When Ag2ZnGeS2Se2 (Fmm2) is calculated with HSE06, the volume is 23.4 Å³/atom.

When Sc5Ag4Al (P4/mmm, tetragonal) (+1.5% biaxial strain in the (100) plane) is calculated with HSE06, the volume is 20.3 Å³/atom.

We ran r²SCAN+D3(BJ) on BTe3O3F15 (P6_3/m, hexagonal) (+3% biaxial strain in the (0001) plane) and found that its volume is 15.0 Å³/atom. As measured, unstrained BTe3O3F15 (P63/m) has a volume of 15.40 Å³/atom (diffraction).

We ran r2SCAN on BaSrAu3Al4As (Pmm2, orthorhombic) and found that its volume is 22.0 Å³/atom.

When ordered Hf0.8Ti0.2SeTe (P3m1, trigonal) is calculated with rev-vdW-DF2, the volume is 26.7 Å³/atom.

When cubic titanium trialuminide is calculated with LDA, the volume is 14.9 Å³/atom.

We ran BEEF-vdW on H2Hg2O3 (P-3m1, trigonal) and found that its volume is 13.3 Å³/atom.

We ran PBEsol on NbPd2 (Immm, orthorhombic) (+2% uniaxial strain along [100]) and found that its volume is 15.4 Å³/atom.

When CSe2 (carbon diselenide) (P4_2/mnm, tetragonal) (at 0.5 GPa) is calculated with PET-OMat-S+D3(BJ) (machine-learned potential) (remark: doubtful: it relaxed to a cell whose proportions differ from the given one's by over 8%), the volume is 28.3 Å³/atom.

We ran PBEsol on LiGaMn2O6 (R3, rhombohedral) (spins alternating (0001) planes) and found that its volume is 9.0 Å³/atom.

When Ba2CaScTi2O9 (P-3m1, trigonal) is calculated with r2SCAN, the volume is 12.9 Å³/atom.

We ran PET-OMat-S+D3(BJ) (machine-learned potential) on Mo2VReS8 (Imm2, orthorhombic) (+2.4% biaxial strain in the (010) plane) and found that its volume is 17.8 Å³/atom.

We ran r2SCAN on B2AsN (P-4m2, tetragonal) and found that its volume is 9.5 Å³/atom.

When PbCd2SnS4 (Pmmm, orthorhombic) is calculated with PBEsol, the volume is 22.0 Å³/atom.

When SbTeSe3 (P2_1/m, monoclinic) (at 6 GPa) is calculated with MS2, the volume is 24.1 Å³/atom.

We ran r²SCAN+rVV10 on SnReTe4 (P2/m, monoclinic) and found that its volume is 28.2 Å³/atom.